According to DFT (PBEsol), VMo2B6 (space group R-3m) has a compression modulus of 311 GPa.
At the PW91 level, rock salt CaS shows a calculated lowest direct band-gap energy E_dir of 3.195 eV. When CaS (Fm-3m) is measured, the smallest direct gap is 5.34 eV.
At the DFT (PBE) level, CdPtF6 (space group R-3) shows a volume per atom of 15.2 A^3/atom. In experiments on it, the volume is 13.82 Å³/atom (diffraction).
At the GW (G0W0@PBE) level, InAlP2 (space group P3m1) ((0001) biaxial strain, ε = +0.8%) shows a calculated energy band gap of 2.16 eV. In experiments on Al0.5In0.5P (alloy, F-43m), the smallest direct gap is 2.69 eV (film, 5 K).
According to DFT (PBE), CuTaW2 (space group P4mm) has a volume per atom of 15.6 A^3/atom.
According to r2SCAN meta-GGA, BaCd (space group Pm-3m) has an electronic density of states near the Fermi level (within about 0.2 eV) of 0.734 states/eV per atom, a Fermi velocity averaged over the Fermi surface of 6.215 10⁵ m/s, an intraband plasma frequency ω_p (isotropic average) of 4.570 eV and an orientationally averaged ρλ figure of merit of 15.98 10⁻¹⁶ Ω m².
At the LCBOP (force field) level, C (space group Fd-3m) (at 8 GPa) shows a volume per atom of 5.6 A^3/atom. When C (Fd-3m) at ambient pressure is measured, the volume is 5.67 Å³/atom (303 K, diffraction).
At the r2SCAN meta-GGA level, zinc blende CdS (at 2 gigapascals) shows a calculated lowest direct band-gap energy E_dir of 1.583 eV. In experiments on CdS (F-43m) at ambient pressure, the band gap is 2.5 eV.
At the AM05 level, zinc-blende InP (space group F-43m) shows a calculated lowest direct band-gap energy E_dir of 0.641 eV. Measurements on it find a band gap of 1.42 eV.
At the DFT (PBE) level, Sr4SO3 (space group Pm-3m) (remark: doubtful: the cell and its end members may not have kept one structure) shows a formation energy referenced to the Fm-3m phases of SrO and SrS of 199.9 meV per atom.
According to DFT (PBEsol), TiNbC (space group P3m1) has a cell length a of 3.057 Å, a length of lattice vector c of 4.896 Å, a density ρ of 6.401 g/cm^3 and a nearest-neighbor distance averaged over all atoms of 2.134 Å.
According to DFT (PBEsol), Mg3CdTe4 (space group P-43m) has a compression modulus of 38 GPa.
At the DFT (PBEsol) level, L1₁-ordered PtCu (under uniaxial strain of +4.5% in the [0001] direction, other dimensions fixed) shows a lowest zone-center optical phonon frequency (negative if imaginary) of 94.67 cm⁻¹, a phonon-limited basal-plane resistivity at room temperature of 3.414 μΩ-cm, a phonon-limited electrical resistivity ρ_c at room temperature of 5.130 μΩ-cm, a λ of 0.169 and a mean free path of electrons at room temperature of 22.92 nm.
According to r2SCAN meta-GGA, AlAs ((111) biaxial strain, ε = +0.8%) has a calculated energy band gap of 1.76 eV. Experiment gives unstrained AlAs (F-43m) a band gap of 2.16 eV (298 K).
According to r2SCAN meta-GGA, Ti2VCN2 (space group I4mm) has a ρλ product along [001] of 17.48 10⁻¹⁶ Ω m².
According to r2SCAN meta-GGA, ZrC2 (space group P6/mmm) has a volume per atom of 9.8 A^3/atom.
According to PET-OMAD-S (machine-learned potential), Mg3Bi2 (space group C2/m) has a volume per atom of 27.6 A^3/atom.
At the r2SCAN meta-GGA level, MoCu2Al (space group F-43m) shows a net magnetization of 0.49 μB/atom.
At the SCAN level, LiScO2 (space group I41/amd) shows a calculated lowest direct band-gap energy E_dir of 4.505 eV.
At the SevenNet-l3i5 (machine-learned potential) level, CaCAs2 (space group R-3m) (remark: doubtful: it relaxed to a cell whose proportions differ from the given one's by over 8%) shows an E_form of 0.14 eV per atom.
At the DFT (PBEsol) level, Al2Cu (space group P-3m1) shows a volume per atom of 14.3 A^3/atom. Experimentally, Al2Cu (I4/mcm) has a volume of 14.96 Å³/atom (diffraction).
According to r2SCAN meta-GGA, AgNiSn2 (space group P-3m1) has a volume per atom of 19.8 A^3/atom.
According to DFT (PBEsol), LiIrGa2 (space group Fm-3m) has a C44 of 88.52 GPa and a polycrystalline Poisson's ratio ν (Hill average) of 0.359.
At the PBE+D4 level, CaCd2P2 (space group P-3m1) ((0001) biaxial strain, ε = -1.2%) shows an E(ε) − E(0) of 2.896 meV per atom and a mean in-plane stress (negative in compression) of -1.777 GPa.
At the DFT (PBEsol) level, Ca2ZnP2 (space group I4/mmm) shows an E_form of -0.84 eV per atom.
According to PET-OMAD-S (machine-learned potential), NaLi3Te2 (space group Pn-3m) has an E_form of -0.95 eV per atom.
At the DFT (PBEsol) level, B2 CoAl (space group Pm-3m) (+2.25% uniaxial strain along [110], other dimensions held) shows an electronic density of states near the Fermi level (within about 0.2 eV) of 0.425 states/eV per atom, an intraband plasma frequency ω_p (isotropic average) of 3.967 eV, an orientationally averaged ρλ figure of merit of 17.35 10⁻¹⁶ Ω m², an E(ε) − E(0) of 6.472 meV per atom and a stress along the uniaxial loading direction (positive for tension) of 7.910 GPa.
According to DFT-LDA, NbMo3 (space group P2/m) has a volume per atom of 15.6 A^3/atom.
At the DFT (PBEsol) level, MgZn2S3 (space group P3m1) (remark: without LO-TO splitting) shows an ω_max(Γ) of 379 cm⁻¹.
According to DFT-LDA, Al2AsSb (space group P-4m2) (-2.4% strain applied along the [001] axis) has a volume per atom of 25.1 A^3/atom.
According to PET-MAD-S 1.6 (machine-learned potential), rock salt ScS (space group Fm-3m) (+2.25% strain applied along the [110] axis) has a volume per atom of 17.9 A^3/atom. When unstrained ScS (Fm-3m) is measured, the volume is 17.23 Å³/atom (diffraction).
According to DFT (PBE), In2PN (space group R3m) has an electronic density of states near the Fermi level (within about 0.2 eV) of 0.123 states/eV per atom.